Au$_{2}$InSnSb$_{2}$ (space group R3m) by PET-OMat-S (machine-learned potential) => atomic volume 26.3 Å³ per atom
Mg$_{3}$La$_{3}$AlGa$_{2}$Si$_{3}$ (space group C2) by HSEsol => electronic density of states near the Fermi level (within about 0.4 eV) 0.297 states/eV per atom
RbLi2YCl6 (space group R-3, #148), +3.6% shear strain between [0001] and [1-100] by HSE => frequency of the lowest Γ-point optical mode (negative values denote imaginary frequencies) 40.22 cm-1
rock-salt aluminum nitride by HSE => theoretical minimum direct band gap 7.293 eV; vs measured: AlN (F-43m): smallest direct gap = 5.93 eV (film, spectroscopic ellipsometry)
LaCo2GeP (space group I4mm) by r2SCAN+rVV10 => atomic volume 16.1 Å³ per atom
Lu$_{2}$AsBi (space group R-3m), under biaxial strain of +2.4% in the (0001) plane, other dimensions fixed by HISS => theoretical band gap 0.00 eV
La$_{2}$SnSe$_{4}$ (space group C2/m) by PET-OMAD-S (machine-learned potential) (remark: without LO-TO splitting) => highest optical phonon frequency at Γ 172 cm-1
Mn5Fe (space group Cmmm) by PBEsol+DMFT => theoretical band gap 0.00 eV
ordered IrBiTe$_{0.25}$Se$_{0.75}$ (space group R3) by r²SCAN (remark: without LO-TO splitting) => highest optical phonon frequency at Γ 208 cm-1
Ba4SbP (space group P4/mmm) by LDA => frequency of the lowest Γ-point optical mode (negative values denote imaginary frequencies) -34.20 cm-1
LuGaB$_{2}$O$_{6}$ (space group R-3) by OFR2 => formation energy from the elements -2.65 eV per atom
θ-manganese mononitride, -1.5% axial strain in the [110] direction by r²SCAN => unit cell dimension a 2.965 angstrom, cell parameter along the c axis 4.153 angstrom, calculated density 6.276 g/cc, mean nearest-neighbor separation 2.073 angstrom, d$_{min}$(N–first shell) 2.073 angstrom, distance from nitrogen to the furthest atom in its first coordination sphere 2.119 angstrom; vs measured: unstrained MnN (I4/mmm): a = 2.994, c = 4.175 Å (synchrotron powder X-ray diffraction)
omega-phase titanium, +0.75% axial strain in the [0001] direction by LDA => electronic density of states near the Fermi level (within about 0.2 eV) 1.047 states/eV per atom, average v$_{F}$ 2.278 10⁵ m/s, energy difference ΔE with respect to the unstrained lattice 0.591 meV/atom, uniaxial stress (+ tensile, − compressive) 1.711 GPa
Au$_{5}$In (space group P-62m) by r²SCAN (remark: without LO-TO splitting) => highest optical phonon frequency at Γ 140 cm-1
TaW$_{5}$Nb$_{2}$ (space group I4/mmm) by r²SCAN => atomic volume 16.5 Å³ per atom
Ti$_{3}$HfC$_{3}$N (space group Amm2) by GFN1-xTB (tight binding) => atomic volume 10.2 Å³ per atom